PBEsol gives IrAgNiAl$_9$ [P4mm] (remark: doubtful) a mean density of states in a window of roughly ±0.4 eV centred on E$_F$ of 0.375 states/eV per atom.

PET-OMat-S (machine-learned potential) predicts that ordered AlP$_{0.5}$As$_{0.5}$ [Cm] (+1.6% biaxial strain in the (001) plane) has an E$_{strained}$ − E$_{unstrained}$ of 5.844 meV per atom and a mean in-plane stress σ$_∥$ (positive = tensile) of 2.563 GPa.

HSE06 gives Pb7S4Se3 [R-3m] (R-3m order with 29% unlike pairs) a theoretical minimum vertical band gap of 0.715 eV.

LAK predicts that ordered Zr$_{0.5}$Ti$_{0.5}$N [P4/mmm] (-1.6% biaxial strain in the (001) plane) has a volume per atom of 10.9 Å³/atom.

PBE gives ZrTi$_4$V$_2$N$_7$ [R3m] a mean density of states in a window of roughly ±0.4 eV centred on E$_F$ of 0.535 states/eV per atom.

PBE predicts that a sheet of AgP2BiSe6 (+3% biaxial strain in its plane) has an effective mass of electrons of 0.23 m_0.

r²SCAN gives NaMnH$_3$ [Pm-3m] (remark: not the ground state) a largest atomic spin magnetic moment of 4.073 μ_B.

PBE gives tetragonal InTe (remark: doubtful) a C$_{44}$ of 12.12 GPa, a ν$_H$ of 0.248, an isotropic aggregate V$_P$ of 2.434 km/s, a transverse sound velocity v$_t$ of the polycrystalline aggregate of 1.410 km/s and a θ$_D$ from elastic constants of 144.3 K. When it is measured, the Debye temperature is 169 K (single crystal, calorimetric, T^3 term of the specific heat).